Computed values

Compound & Space group & System & Functional & Result & measured \\
\hline
B2 VRu & - & - & PBE & ΔEf -0.23 eV atom⁻¹ & - \\
GaAl5P3As3 & P3m1, #156 & -1% biaxial strain in the (0001) plane & PET-OMat-S (machine-learned potential) & strain energy 2.319 meV per atom; direction-averaged in-plane stress σip (positive for tension) -1.702 GPa & - \\
rhombohedral Ba2BiTaO6 & - & - & PBEsol & computed electronic band gap 2.56 eV & Ba2BiTaO6 (R-3): band gap = 3.2 eV (film, 40 nm, optical absorption) \\
CuAu-type copper indium selenide & - & at 1.5 GPa & vdW-DF2 & lowest Γ-point phonon frequency excluding acoustic modes (imaginary reported as negative) 45.53 cm^-1 & - \\
Zr2AgCuSi4 & P-4m2 & +1% uniaxial strain along [110], other dimensions held & PBEsol & average DOS within approximately ±0.2 eV of the Fermi level 0.401 states/eV per atom; strain energy 1.349 meV per atom; uniaxial stress (tension positive) 2.750 GPa & - \\
TaW2MoN4 & P-3m1, #164 & -2.4% biaxial strain in the (0001) plane & MACE-MPA-0 (machine-learned potential) & volume 9.9 Å3/atom & - \\
diamond (carbon) & - & +1% biaxial strain in the (001) plane, other dimensions held & Tersoff (force field) & strain energy 4.196 meV per atom; direction-averaged in-plane stress σip (positive for tension) 11.61 GPa & - \\
fcc cobalt metal & - & spins alternating (111) planes & PBEsol & density ρ 9.948 g/cc; average nearest-neighbour interatomic distance 2.405 Å & Co (β, fcc (A1), Fm-3m): density = 8.7 g/cm³ (291 K) \\
ordered Hf0.5Ti0.5O2 & I-4m2, #119 & -1% uniaxial strain along [001] & PBEsol & cell parameter a 3.890 Å; lattice parameter c 9.925 Å; density ρ 6.421 g/cc; average nearest-neighbour interatomic distance 1.975 Å; smallest first-neighbour distance of hafnium 2.013 Å; longest Hf–X distance (X = first-shell neighbor) 2.125 Å & unstrained Hf0.5Ti0.5O2 (Pbcn): density = 7.21 g/cm³ \\
cubic lanthanum aluminium oxide & - & +4.5% biaxial strain in the (111) plane & PET-MAD-S 1.6 (machine-learned potential) & lowest Γ-point phonon frequency excluding acoustic modes (imaginary reported as negative) 58.74 cm^-1 & - \\
3R-WS2 & R3m & - & r²SCANh & computed direct band gap 2.516 eV & smallest direct gap = 2.06 eV (3R, 77 K, A exciton transition energy, exciton binding not added) \\
HfVO4 & P21/c, #14 & - & WC & magnetic moment per atom 0.17 μ_B/atom & - \\